Computed values

Calculations on the neutral B vacancy (site 3 of 3) in orthorhombic MgAl3B8 [Pmmm] (48-atom supercell, elemental reference states) with PET-OMat-S (machine-learned potential) yield a ΔEf of 2.37 eV.
With r2SCAN+rVV10, we obtain for hexagonal NbMoN2 [P-6m2] a DOS within ~0.4 eV of EF of 0.418 states/eV per atom.
With MACE-MPA-0 (machine-learned potential), we obtain for orthorhombic CaTi2O4 [Cmcm] a formation energy from the elements of -3.11 eV per atom.
With WC, we obtain for substitutional C on the N site in orthorhombic Hf3N2O3 [Cmcm] (25% C doping) (remark: doubtful) a net spin magnetic moment per cell of 1 μ_B and a maximum site-projected spin moment of 0.655 μ_B.
Calculations on a sheet of In6Se5S [Cm] (2 layers) with vdW-DF-cx yield a reciprocal of the direction-averaged inverse hole effective mass of 3.374 m₀.
Calculations on cubic GeSn5N8 [F-43m] with DFT (PBEsol) yield a unit cell dimension a of 8.917 Å.
With DFT (PBEsol), we obtain for a (0001) thin film of Y2O3 (roughly 10 Å in thickness, outermost Y sites occupied by Ga) a conduction band minimum below the vacuum level of 2.60 eV.
With DFT (PBE), we obtain for the (11-20) surface of Hg2Zn2S3Se [P3m1] (8.2 Å film) a conduction band minimum below the vacuum level of 4.55 eV.
Calculations on neutral Mo on the W site in orthorhombic MoWSi4 [Cmmm] (36 atoms/cell) with DFT (PBEsol) yield a DOS within ~0.4 eV of EF of 0.123 states/eV per atom.
With r2SCAN meta-GGA, we obtain for the (100) surface plane of monoclinic Hf6CN5 [C2/m] (t_film = 13.5 Å) a DOS within ~0.2 eV of EF of 0.244 states/eV per atom.
With DFT-LDA, we obtain for substitutional N on the O site in romarchite (SnO) (+1.2% equibiaxial strain parallel to (001), N doping level 25%) a DOS within ~0.4 eV of EF of 0.221 states/eV per atom.
Calculations on monoclinic WMoGe2Si2 [C2/m] with DFT (PBE) yield a unit cell dimension a of 8.722 Å, a unit-cell parameter b of 3.281 Å, a c of 6.570 Å, a calculated density of 9.179 g/cm^3, an average distance from each atom to its closest neighbor of 2.651 Å and a ∠(a, c) of the conventional cell of 112.2 deg.
Calculations on a neutral native C interstitial in Hf2InC MAX phase (32 atoms/cell) with r2SCAN meta-GGA yield a DOS within ~0.4 eV of EF of 0.346 states/eV per atom.
With SevenNet-l3i5 (machine-learned potential), we obtain for orthorhombic WMo2 [Fmmm] a formation energy from the elements of -0.02 eV per atom.
With DFT (PBE), we obtain for a neutral I vacancy in Ba2SbI [P3m1] (36-atom cell, from the pure elements) (remark: doubtful: it includes the strain energy of another functional's geometry) a ΔEf of 3.77 eV.
With r2SCAN meta-GGA, we obtain for substitutional P on the S site (next to 2 Zr) in orthorhombic CaZrS3 [Pnma] (1 out of 24) (remark: doubtful: it includes the strain energy of another functional's geometry) an energy of substitution of 2.69 eV.
With PBE+D3(BJ), we obtain for monoclinic Mo3SnTe8 [Pm] a unit cell dimension a of 6.316 Å, a unit-cell parameter b of 3.515 Å, a c of 13.70 Å, a calculated density of 7.796 g/cm^3, an average distance from each atom to its closest neighbor of 2.773 Å and a ∠(a, c) of the conventional cell of 90.86 deg.
With r2SCAN meta-GGA, we obtain for Ta substituting for Nb in Hf5NbC6 [P-3m1] (1 in 4) a DOS within ~0.4 eV of EF of 0.183 states/eV per atom.
With RPBE, we obtain for rhombohedral Al3BAs4 [R3m] a calculated maximum gap around the Fermi energy of 0.524 eV and a calculated E_LUMO − E_HOMO of 0.524 eV.
Calculations on the (110) surface plane of tetragonal CoNi4Al5 [P4/mmm] (t_film = 4.0 Å) with r2SCAN meta-GGA (remark: doubtful: it includes the strain energy of another functional's geometry) yield a surface formation energy of 2.00 J/m².
With DFT (PBE), we obtain for I substituting for Te in LuTe [P63/mmc] (12.5% I) a DOS within ~0.4 eV of EF of 0.663 states/eV per atom.
Calculations on MnP-type WP [Pnma] with DFT (PBE) yield a calculated band gap of 0.00 eV. When it is measured, the band gap is 0 eV (a metal, no gap).
With PBE+rVV10L, we obtain for substitutional Sb on the Se site (site 1 of 3) in trigonal SnPtSSe3 [P3m1] (1 out of 12) (remark: doubtful: it includes the strain energy of another functional's geometry) an energy of substitution of 0.31 eV.
Calculations on orthorhombic ThReB4 [Cmmm] with DFT (PBEsol) yield a mean atomic volume of 10.9 Å³ per atom.